| Crystal | Theory | Volume [Å³/atom] | experimental value |
|---|---|---|---|
| alpha-lead monoxide | r2SCAN+rVV10 | 19.9 | volume = 19.83 Å³/atom (295 K, diffraction) |